cubic GdNiBi (space group F-43m) by r2SCAN => V/N 23 Å3/atom
K2PdTeO5 (space group Cmcm) by r2SCAN => V/N 15 Å3/atom
Na13Zn4As3 (space group R3m) by PBE => V/N 25 Å3/atom
Co2Ni3Zn5 (space group C2221) by r2SCAN => V/N 12 Å3/atom
Sc3AlHf3O12 (space group R3) by PBE => V/N 11 Å3/atom
orthorhombic La3Fe4O12 (space group Pmm2) by r²SCAN+U => V/N 12 Å3/atom
Li2Ni5Si3 (space group R-3m) by r2SCAN => V/N 10 Å3/atom
LaLuZn4 (space group F-43m) by r2SCAN => V/N 19 Å3/atom
monoclinic TiS2 (titanium(IV) sulfide) (space group P21/m) by PBE => V/N 19 Å3/atom; vs measured: TiS2 (C2/m): volume = 39.12 Å³/atom (diffraction)
monoclinic KMn2FeS4 (space group P2/c) by r2SCAN => V/N 26 Å3/atom
rhombohedral ordered Sr0.2Ca0.8O (space group R-3m) by HSE06 => V/N 14 Å3/atom
tetragonal Li3Cu5Hf2S8 (space group I-4m2) by PBE => V/N 20 Å3/atom
tetragonal ordered Ga0.25Al0.75N (space group I-42m) by r2SCAN => V/N 11 Å3/atom
monoclinic Al3CrO5(OH)2 (space group Cc) by r²SCAN+U => V/N 8 Å3/atom
monoclinic AlB2O4F (space group Cm) by r2SCAN => V/N 9 Å3/atom
wolframite-type manganese molybdate by r2SCAN => V/N 11 Å3/atom; vs measured: MnMoO4 (C2/m): volume = 14.23 Å³/atom (diffraction)
rhombohedral PdCrS2 (space group R-3m) by r2SCAN => V/N 17 Å3/atom
trigonal AgPbIrF6 (space group P312) by r2SCAN => V/N 16 Å3/atom
Sc2NiAs (space group Fm-3m) by r2SCAN => V/N 17 Å3/atom
LiV2O5 (space group C2) by r²SCAN+U => V/N 12 Å3/atom; vs measured: LiV2O5 (Cmcm): volume = 12.53 Å³/atom (diffraction)
orthorhombic Re2FeCoSi2 (space group Ama2) by r2SCAN => V/N 12 Å3/atom
cubic Hf2SnN4 (space group Fd-3m) by r²SCAN+rVV10 => V/N 13 Å3/atom
tetragonal K4Mn2SnAs4 (space group I-42m) by r²SCAN+rVV10 => V/N 28 Å3/atom
monoclinic Fe3O4 (ferrosoferric oxide) (space group Cm) by r²SCAN+U => V/N 11 Å3/atom; vs measured: Fe3O4 (Fd-3m): volume = 10.56 Å³/atom (diffraction)